rock-salt PbTe (Fm-3m) | PBEsol | ΔEf -0.37 eV per atom [expt.: formation enthalpy -73.2 kJ/mol (B1, 298 K)]
monoclinic iodine(I) chloride (P2_1/c) | LDA | volume 29.9 Å3/atom [expt.: volume 35.72 Å³/atom (diffraction)]
pyrochlore LHO | r2SCAN+D4 (remark: the highest of several) | Γ-point LO phonon wavenumber 650 1/cm
CaF2 (Fm-3m) | HSE06+D3 | θ_Debye 517 K [expt.: Debye temperature 474 K (representative value)]
rock salt rubidium fluoride (Fm-3m) | vdW-DF2 | ΔEf -2.95 eV per atom [expt.: formation enthalpy -549.3 kJ/mol (298 K)]
scheelite-type strontium molybdate(VI) (I4_1/a), at the r²SCAN equilibrium geometry | G0W0 and the Bethe-Salpeter equation, for the lowest exciton, which may be dark or indirect | theoretical Eg,opt 4.41 eV
skutterudite Ru4PrP12 | r2SCAN | elastic constant C33 319 GPa | elastic constant C44 113 GPa | elastic constant C66 113 GPa
L12 scandium trialuminide | SCAN | volume 17.0 Å3/atom
fluorite-type SrCl2 (Fm-3m) | PBE | low-frequency dielectric constant 8.6 [expt.: static permittivity 9.19 (298 K)]
Cd2SiO4 (Fddd) | AM05 | bulk modulus K 117 GPa [expt.: bulk modulus 119.2 GPa (single crystal, 298 K, single-crystal X-ray diffraction in a diamond-anvil cell to 9.51 GPa)]
wulfenite (lead molybdenum oxide) (I4_1/a) | vdW-DF3-opt2 | theoretical band gap 2.63 eV
cubic GaVCo2 (Fm-3m) | LDA | magnetic moment 0.48 μB per atom [expt.: saturation moment per atom 0.48 μB]
titanite-type CaSi2O5 (C2/c) | optB88-vdW | ΔEf -3.09 eV per atom [expt.: CaSi2O5 (P-1): formation enthalpy -2483 kJ/mol (by high-temperature oxide melt calorimetry)]
Ag3VO4 (C2/c) | vdW-DF2 | a-axis length 11.036 Å | lattice parameter b 5.083 Å | unit-cell parameter c 10.545 Å | unit cell parameter beta 117.62 degrees [expt.: a = 10.176, b = 4.978, c = 10.214 Å (single crystal, 100 K, single-crystal X-ray diffraction, on the paper's own axes)]
orthorhombic BaV2O6·H2O (P2_12_12_1) | PBEsol, Reuss's bound, as under hydrostatic pressure | bulk modulus K 31 GPa
columbite-type magnesium metaniobate | r2SCAN0 (remark: of the electrons alone, at long wavelengths) | index of refraction 2.03 | birefringence 0.158
cristobalite-type BPO4 (I-4) | optB88-vdW | a-axis length 4.332 Å | unit-cell parameter c 6.696 Å [expt.: a = 4.341, c = 6.637 Å (tetragonal, ordered low-cristobalite superstructure, powder X-ray diffraction)]
monoclinic Mn2Al3Si3O14H3 (P2_1/m) | HSEsol | spin moment at the Mn site 4.25 μB
trippkeite copper(II) metaarsenite | revPBE+D3, Reuss's bound, as under hydrostatic pressure | bulk modulus K 32 GPa
Cu3Ba4Ge20 clathrate | HSEsol | ΔEf -0.31 eV per atom
tetragonal AgZr2 (I4/mmm) | r2SCAN | cohesive energy 4.85 eV per atom
hexagonal Sc5Si3 (P6_3/mcm) | PBE0 | volume 19.5 Å3/atom
cubic perovskite potassium metatantalate | vdW-DF2 | bulk modulus K 178 GPa [expt.: bulk modulus 230 GPa]
δ-yttrium(II) hydride (Fm-3m) | r2SCAN+rVV10 | ΔEf -0.82 eV per atom [expt.: formation enthalpy -225 kJ/mol]
monoclinic NaSb (P2_1/c), based on the r²SCAN-rVV10 crystal structure | r2SCAN+rVV10 with independent particles and HSE06's gap, where absorption reaches 1 per μm (remark: by direct transitions alone, 0.24 eV above the indirect gap) | theoretical Eg,opt 1.14 eV [expt.: band gap 0.8 eV (monoclinic, approximate)]
marcasite-type OsP2 (Pnnm) | r2SCAN | ΔEf -0.60 eV per atom [expt.: formation enthalpy -0.455 eV/atom (298 K)]
orthorhombic BaNaP3O9 (P2_12_12_1) | revTPSS | volume 14.5 Å3/atom [expt.: volume 14.02 Å³/atom (diffraction)]
orthorhombic RTA (Pna2_1) | r2SCANh | theoretical band gap 4.59 eV
trigonal Mg2EuSb2 (P-3m1) | HSEsol | theoretical smallest direct gap 1.71 eV
rhombohedral copper(I) chromite (R-3m) | revTPSS | a-axis length 2.928 Å | unit-cell parameter c 17.342 Å [expt.: a = 2.983, c = 17.16 Å (mcconnellite, delafossite type)]
hexagonal La5Ge3 (P6_3/mcm) | r2SCANh | spin moment at the La site 0.16 μB
monoclinic neodymium(III) phosphate (P2_1/c) | SCAN | a-axis length 6.393 Å | lattice parameter b 6.966 Å | unit-cell parameter c 8.131 Å | unit cell parameter beta 126.24 degrees [expt.: b = 6.956 Å (powder X-ray diffraction, on the paper's own axes)]